First-principles data

1. GaSbO4 (C2/m), +1.5% shear strain between [010] and [001]: DFT-HSE06 calculated energy gap 3.22 eV
2. RuNiAl2 (P4/mmm, no. 123), +2% (100) biaxial strain: LAK calculated energy gap 0.00 eV
3. Fe6PtPd (Cm, no. 8): optPBE-vdW calculated energy gap 0.00 eV
4. Mg4Pt2Ag (R-3m, no. 166), -1.6% (0001) biaxial strain: rev-vdW-DF2 calculated energy gap 0.00 eV
5. Pd2Ge (P63/mmc), on the lattice of Pd2Sn: DFT (LDA) calculated energy gap 0.00 eV
6. defect chalcopyrite CdAl2Se4 (I-4, no. 82), +1.6% (001) biaxial strain, out-of-plane dimension fixed: DFT-r2SCAN calculated energy gap 2.50 eV [observed: unstrained CdAl2Se4 (I-4): band gap = 3.07 eV (single crystal, 85 K, transmittance and reflectance)]
7. In3Al2As2Sb3 (R3m, no. 160), -3% (0001) biaxial strain, out-of-plane dimension fixed: r²SCANh calculated energy gap 0.36 eV
8. ScRhIn5 (P4/mmm, no. 123): PBEsol+DMFT calculated energy gap 0.00 eV
9. Ba3As2Sb (P-62m): evGW0@PBEsol calculated energy gap 0.91 eV
10. CaCrRh2 (P4/mmm, no. 123), under 9 GPa pressure: DFT-HSE06 calculated energy gap 0.00 eV
11. ScPt2Al (Fm-3m, no. 225): DFT-HSE06 calculated energy gap 0.00 eV
12. Pt7Ge (Fm-3m, no. 225), -2% uniaxial deformation along [110]: DFT-PBEsol calculated energy gap 0.00 eV